Crystal; Space group; Case; Functional; Remark; Result; lab value
Sr₄Pt₂Cd₆Al₅Ga₃; Fmm2, No. 42; -; r2SCAN+SOC; -; average DOS within approximately ±0.4 eV of the Fermi level 0.405 states/eV per atom; -
CaSe2O5; C2/c; neutral Cu interstitial, 32-atom cell; mBEEF; -; "calculated largest spacing between adjacent energy levels near the Fermi level 1.339 eV; calculated electronic gap between occupied and empty levels 1.339 eV"; -
Hf4Nb2Al3C3; C2/c; -; PET-OMAD-S (machine-learned potential); -; compression modulus 138 GPa; -
(110) NiCuZnAl surface; F4̄3m, No. 216; 4.1-Å-thick slab; DFT-PBEsol; -; average DOS within approximately ±0.2 eV of the Fermi level 0.602 states/eV per atom; -
CuAg₃Pb₂Te₆; P1, No. 1; -; DFT-PBEsol; -; average volume per atom 32.2 Å³/atom; -
Bi₂Sb₂S₃Te₃; -; two-dimensional (2D) nanosheet; DFT (LDA); -; calculated electronic gap between occupied and empty levels 0.096 eV; -
LiCNS; Pnma, No. 62; Se at the S position (SeS), substituted fraction x = 1/16; DFT-r2SCAN; doubtful: the cell isn't fully relaxed; ΔE_sub 0.60 eV; -
(110) In₂GeSTe₂ surface; I4mm, No. 107; 11.8-Å-thick slab; HISS; -; calculated band-gap energy 0.00 eV; -
Y₂Rh₂Zn; C2/c, No. 15; -; PET-OMAD-S (machine-learned potential); -; average volume per atom 19.3 Å³/atom; -
Zr₁₀Si₇; P3̄1m, No. 162; -; SOGGA; -; average DOS within approximately ±0.4 eV of the Fermi level 0.623 states/eV per atom; -
Cs3RbK2Sb2; P3m1; -; PET-MAD-S 1.6+D3(BJ) (machine-learned potential); -; compression modulus 10 GPa; -
Sr3CaAg4; P4/mmm; neutral Sr vacancy (site 2 of 3), 32-atom cell, from the pure elements; DFT-PBEsol; -; ΔEf 1.53 eV; -
TiO2-II; Pbcn; -; DD-RSH-CAM; -; "calculated largest spacing between adjacent energy levels near the Fermi level 5.083 eV; calculated electronic gap between occupied and empty levels 5.083 eV"; TiO2 (Pbcn): band gap = 3.18 eV (powder, nanostructure, valence-loss EELS and UV-VIS diffuse reflectance)
W₂VSnS₈; Imm2, No. 44; neutral S-site vacancy (v(S)) (site 4 of 4), 24-atom cell, μi = μi(pure element); rVV10; -; ΔEf -0.75 eV; -
K₃NaZn₂Sn₂; Pm, No. 6; Sr at the K position (SrK) (site 3 of 3), substituted fraction x = 1/12; DFT-r2SCAN; -; ΔE_sub -0.38 eV; -
Sc2Zr2O7; C2/m; -; optB88-vdW; without LO-TO splitting; highest Γ-point phonon frequency 886 cm^-1; -
L21 ScPd₂Ga; -; -; DFT-HSE06; -; calculated band-gap energy 0.00 eV; -
Ta₂RhC; R3̄m, No. 166; -; DFT-r2SCAN; -; "lattice constant a 3.067 Å; c 20.35 Å"; -
Mg₂Rh₂Zn; P4/mbm, No. 127; -; r2SCAN+SOC; -; average DOS within approximately ±0.4 eV of the Fermi level 0.519 states/eV per atom; -
Sb₂OSSe; C2/m, No. 12; -; GW (G0W0@r2SCAN); -; calculated Eg^dir 1.660 eV; -
MgSc₂In; Cmcm, No. 63; Cd at the In position (CdIn), substituted fraction x = 1/12; DFT (LDA); doubtful: it includes the strain energy of another functional's geometry; ΔE_sub 0.56 eV; -
Bi₇SbS₁₂; Pm, No. 6; -; HSE06+D3; -; calculated band-gap energy 2.04 eV; -
(110) Pt₃PdNi₄ surface; P4mm, No. 99; 9.5-Å-thick slab; EAM (force field); -; E_surf 2.25 J/m^2; -
IrB; -; (112̄0) thin film, ca. 14 Å thick, outermost iridium exchanged for nickel; DFT-HSE06; -; calculated band-gap energy 0.00 eV; -
Nb2MoZn; P4/mmm; -; DFT-r2SCAN; -; calculated band-gap energy 0.00 eV; -
(010) PtGeSb surface; P2₁/c, No. 14; 9.7-Å-thick slab; DFT-PBEsol; -; average DOS within approximately ±0.2 eV of the Fermi level 0.473 states/eV per atom; -
(110) Ti₃Ir surface; Fm3̄m, No. 225; 6.6-Å-thick slab; DFT-HSE06; -; average DOS within approximately ±0.2 eV of the Fermi level 0.969 states/eV per atom; -
InAl3P4; R3m; Ti substituting for In, 1 in 4; DFT-r2SCAN; -; "lattice constant a 3.925 Å; c 38.81 Å; ⟨d⟩ from the doped site to its 4 NNs 2.413 Å; relative variation of the volume per atom -0.902 %"; -
NbTe₂; P6̄m2, No. 187; two-dimensional (2D) nanosheet, 1-layer; PET-OMAD-S (machine-learned potential); doubtful: it includes the strain energy of another functional's geometry; heat of formation -0.42 eV atom⁻¹; -
(110) MnNiSn surface; F4̄3m, No. 216; 6.1-Å-thick slab; DFT-HSE06; -; net magnetization 1.55 μ_B/atom; -
Fe2Zr3Si4; C2/m; -; SOGGA; -; average DOS within approximately ±0.4 eV of the Fermi level 0.566 states/eV per atom; -
(001) NiGe₄ surface; P4/nbm, No. 125; 10.4-Å-thick slab; N12; doubtful: it includes the strain energy of another functional's geometry; E_surf 0.59 J/m^2; -